First-principles data

GGA-PBEsol gives Gd<sub>Ra</sub> in Ra<sub>2</sub>VNbO<sub>6</sub> (space group I4/mmm) (1 of 6 replaced) (remark: not the ground state) a unit-cell parameter a of 5.707 Å, a c lattice constant of 8.027 Å, an average distance from the dopant site to its 12 nearest neighbors of 2.759 Å and a volumetric strain based on volume per atom of -1.837 %.
HSE predicts that alpha-triphosphorus pentanitride (space group C2/c) has a unit-cell parameter a of 8.123 Å, a unit cell dimension b of 5.864 Å and a c lattice constant of 9.171 Å.
r²SCAN gives Pd<sub>5</sub>Ag (space group P4/mmm) a unit-cell parameter a of 2.775 Å, a c lattice constant of 11.91 Å, a mass density of 11.59 g cm⁻³, a mean nearest-neighbour distance of 2.764 Å and a shortest nearest-neighbor distance of 2.758 Å.
GGA-PBEsol gives FeCo<sub>2</sub>Al<sub>8</sub> (space group Immm) (remark: not the ground state) a unit-cell parameter a of 3.949 Å, a unit cell dimension b of 7.088 Å, a c lattice constant of 10.59 Å, a mass density of 4.364 g cm⁻³, a mean nearest-neighbour distance of 2.472 Å and a shortest nearest-neighbor distance of 2.456 Å.
r²SCAN predicts that NbNiSi2 (space group P4/nmm) has a unit-cell parameter a of 3.556 Å, a c lattice constant of 8.681 Å, a mass density of 6.287 g cm⁻³, a mean nearest-neighbour distance of 2.442 Å and an average nearest-neighbor distance around Ni (CN = 8) of 2.404 Å.
r²SCAN predicts that theta-alumina has a unit-cell parameter a of 11.80 Å, a unit cell dimension b of 2.909 Å, a c lattice constant of 5.619 Å, a mass density of 3.621 g cm⁻³, a mean nearest-neighbour distance of 1.785 Å and a conventional unit-cell parameter β of 104.1 °. As measured, it has a = 11.854, b = 2.904, c = 5.622 Å (neutron powder diffraction, on the paper's own axes) and a density of 3.56 g/cm³ (θ, monoclinic).
r2SCAN+D3(BJ) gives In<sub>Pb</sub> in BaPb<sub>2</sub>C<sub>2</sub>O<sub>6</sub>F<sub>2</sub> (space group R-3m) (1 of 8 replaced) a unit-cell parameter a of 5.135 Å, a c lattice constant of 23.43 Å, a mean distance between the dopant and the closest atom of 2.073 Å and a volumetric strain based on volume per atom of -0.495 %.
r²SCAN predicts that AgInSbS<sub>4</sub> (space group Imma) has a unit-cell parameter a of 7.622 Å, a unit cell dimension b of 7.694 Å, a c lattice constant of 11.08 Å, a mass density of 4.833 g cm⁻³, a mean nearest-neighbour distance of 2.541 Å and an average nearest-neighbor distance around Ag (CN = 4) of 2.506 Å.
r²SCAN gives Mg<sub>5</sub>Pd<sub>4</sub>Ni (space group P4/mmm) a unit-cell parameter a of 3.037 Å, a c lattice constant of 16.58 Å, a mass density of 6.580 g cm⁻³, a mean nearest-neighbour distance of 2.704 Å and a shortest nearest-neighbor distance of 2.641 Å.
r²SCAN predicts that Sb<sub>S</sub> in ScInS<sub>2</sub> (space group P6<sub>3</sub>/mmc) (1 of 16 replaced) (remark: doubtful: the cells may differ in a second way, such as a distortion that only some of them made, so their differences needn't come from the stated change) has a unit-cell parameter a of 3.742 Å, a c lattice constant of 15.48 Å, an average distance from the dopant site to its 3 nearest neighbors of 3.060 Å and a volumetric strain based on volume per atom of 4.139 %.
r²SCAN predicts that Mn<sub>Ti</sub> in TiNbGe (space group P4/nmm) (1 of 8 replaced) has a unit-cell parameter a of 3.641 Å, a c lattice constant of 7.282 Å, an average distance from the dopant site to its 8 nearest neighbors of 2.556 Å and a volumetric strain based on volume per atom of -1.533 %.
r²SCAN predicts that Na<sub>2</sub>CdSnO<sub>4</sub> (space group P2/m) has a unit-cell parameter a of 5.730 Å, a unit cell dimension b of 3.220 Å and a c lattice constant of 5.752 Å.
r²SCAN gives Ta2W3MoN6 (space group Cm) a unit-cell parameter a of 12.54 Å, a unit cell dimension b of 2.888 Å and a c lattice constant of 7.607 Å.
r²SCAN gives Sn<sub>2</sub>Ge<sub>13</sub>Si (space group Cm) a unit-cell parameter a of 26.78 Å, a unit cell dimension b of 4.087 Å and a c lattice constant of 7.080 Å.
GGA-PBEsol predicts that a film with its surfaces parallel to the (10-10) planes of HfZr<sub>2</sub>C<sub>3</sub> (slab thickness ca. 11 Å, Miller indices {211} referred to the underlying cubic lattice) has a unit-cell parameter a of 3.287 Å, a unit cell dimension b of 8.051 Å, a mean nearest-neighbour distance of 2.213 Å and a vertical height h between the lowest and highest atoms of 10.10 Å.
GGA-PBEsol gives Si substituting for Pb in galena (PbS) (space group Fm-3m) (1 in 16) a unit-cell parameter a of 5.887 Å, an average distance from the dopant site to its 6 nearest neighbors of 2.846 Å and a volumetric strain based on volume per atom of -0.813 %.